- Mg4AlNbO8 (I-4): RPBE calculated lowest direct band-gap energy E_dir 3.674 eV
- trigonal Hg₂SeTe (P3m1), uniaxial strain ε = -1.2% along [112̄0]: LDA volume per atom 30.9 Å^3/atom
- monoclinic ZrNiGe₂Si₂ (C2): LDA (remark: doubtful: it includes the strain energy of another functional's geometry) ΔE_f -0.17 eV per atom
- trigonal HfV₅CN₅ (P3m1), (0001) in-plane biaxial strain of -2.4%: r2SCAN lattice constant a 2.779 Å, unit-cell parameter c 16.15 Å, crystallographic density D_x 7.917 g/cm^3, mean NN distance 2.068 Å, shortest center-to-vertex distance in the V coordination polyhedron 2.032 Å, longest center-to-vertex distance in the V coordination polyhedron 2.087 Å
- orthorhombic Na₃Ag₂F₅ (Immm), uniaxial strain ε = +2% along [001]: PBE volume per atom 14.4 Å^3/atom
- CdZnF4 (I41/amd): SevenNet-0 (machine-learned potential) wavenumber of the lowest-lying optical phonon at the Brillouin zone centre (negative if imaginary) -171.1 cm^-1
- beta-Zr (Im-3m), at 0.5 GPa: EAM (force field) volume per atom 22.7 Å^3/atom; vs experimental value: Zr (Im-3m) at ambient pressure: volume = 23.72 Å³/atom (diffraction)
- orthorhombic SnBi (Cmce), uniaxial strain ε = -0.75% along [010]: PBE longest center-to-vertex distance in the Sn coordination polyhedron 3.699 Å, mean ε_trans 0.269 %
- GeSnS2Se2, sheet, -2.4% biaxial strain in its plane: HSE06 calculated bandgap energy 0.87 eV
- 21R-SiC, (0001) in-plane biaxial strain of +0.8%: GFN1-xTB (tight binding) calculated bandgap energy 2.16 eV; vs experimental value: unstrained SiC (21R, R3m): band gap = 2.86 eV (4.2 K, indirect, exciton gap (exciton binding energy not added))
- orthorhombic WMoO₆ (Cmm2), under uniaxial strain of +3% in the [001] direction, other dimensions fixed: PBE E_strained − E_unstrained 3.899 meV atom⁻¹, σ_uniaxial (tensile > 0) 2.930 GPa
- MnFeNiO4 (Imma), at 5 GPa: PBEsol density of states N(E) averaged over approximately E_F ± 0.4 eV 0.368 states/eV per atom, highest spin moment of any atom 3.347 μ_B
- tetragonal TiTaW₂ (P4/mmm): PBEsol wavenumber of the lowest-lying optical phonon at the Brillouin zone centre (negative if imaginary) 115.8 cm^-1
- orthorhombic Cd₂Hg₂Cl₃I₅ (Pmm2), (001) in-plane biaxial strain of +2%: HSE06@PBE calculated lowest direct band-gap energy E_dir 2.071 eV
- TiPtSi2 (P21/m), +2.25% biaxial strain in the (001) plane: PBE density of states N(E) averaged over approximately E_F ± 0.2 eV 0.452 states/eV per atom, E_strained − E_unstrained 9.968 meV atom⁻¹, average in-plane stress (tensile positive) 4.305 GPa
- trigonal MgZn₃Se₄ (P3m1), (0001) in-plane biaxial strain of +4.5%: LDA E_strained − E_unstrained 32.09 meV atom⁻¹, average in-plane stress (tensile positive) 4.843 GPa
- Pb2TiHfO6 (Amm2), at 6 GPa: PBE (remark: doubtful) electron effective mass 0.93 m₀
- tetragonal NiAg₂Zn (P4/mmm): PBEsol (remark: without LO-TO splitting) ω_max(Γ) 215 cm^-1
- tetragonal Hf₃GeO₈ (P4̄m2): PBE (remark: doubtful: it includes the strain energy of another functional's geometry) ΔE_f -2.94 eV per atom
- Y3CoSi3 (C2/m): PBE highest spin moment of any atom 0.000 μ_B
- monoclinic SnHgS₂ (Pm): LDA wavenumber of the lowest-lying optical phonon at the Brillouin zone centre (negative if imaginary) 47.78 cm^-1
- tetragonal FeNbO₄ (I4̄m2): PBE (remark: not the ground state) highest spin moment of any atom 3.961 μ_B
- tetragonal PtFe (I4₁/amd): SevenNet-0 (machine-learned potential) volume per atom 13.9 Å^3/atom; vs experimental value: PtFe (P4/mmm): volume = 13.70 Å³/atom (diffraction)
- orthorhombic GeSi₇ (Pmm2): PBEsol harmonic mean of the directional hole effective masses 0.205 m₀
- tetragonal Li₆ZnO₄ (P4₂/nmc), (001) in-plane biaxial strain of +1.5%: PBE lattice constant a 6.667 Å, unit-cell parameter c 4.645 Å, crystallographic density D_x 2.751 g/cm^3, mean NN distance 1.956 Å, shortest center-to-vertex distance in the O coordination polyhedron 1.927 Å, longest center-to-vertex distance in the O coordination polyhedron 2.138 Å
- HfO2 (P42/nmc), +0.75% biaxial strain in the (001) plane: PBE lattice constant a 3.616 Å, unit-cell parameter c 5.213 Å, crystallographic density D_x 10.26 g/cm^3, mean NN distance 2.071 Å, shortest center-to-vertex distance in the O coordination polyhedron 2.071 Å, longest center-to-vertex distance in the O coordination polyhedron 2.071 Å; vs experimental value: unstrained HfO2 (tetragonal, P42/nmc): density = 10 g/cm³ (high-temperature form)
- GaSe, 2D sheet, biaxially strained in plane by +2.25%: PBE0@PBE calculated lowest direct band-gap energy E_dir 3.031 eV
- tetragonal Fe (I4/mmm): PBE density of states N(E) averaged over approximately E_F ± 0.4 eV 1.259 states/eV per atom, highest spin moment of any atom 1.545 μ_B; vs experimental value: Fe (γ, Fm-3m): ordered moment = 0.7 μB (for Fe, neutron diffraction)
- GeSi5N8 (I-4): r2SCAN (remark: doubtful) harmonic mean of the directional hole effective masses 1.320 m₀
- perovskite-type LaRh₃B, uniaxial strain ε = +2.25% along [001]: PBEsol wavenumber of the lowest-lying optical phonon at the Brillouin zone centre (negative if imaginary) 70.96 cm^-1
- GeCd3Zn2O6 (P3m1): PBE volume per atom 15.0 Å^3/atom
- BiSb3Se4Te2, sheet, +1.6% biaxial strain in its plane: PBE mean NN distance 2.856 Å, out-of-plane distance between the outermost atoms 7.152 Å, shortest center-to-vertex distance in the Sb coordination polyhedron 2.704 Å, longest center-to-vertex distance in the Sb coordination polyhedron 3.148 Å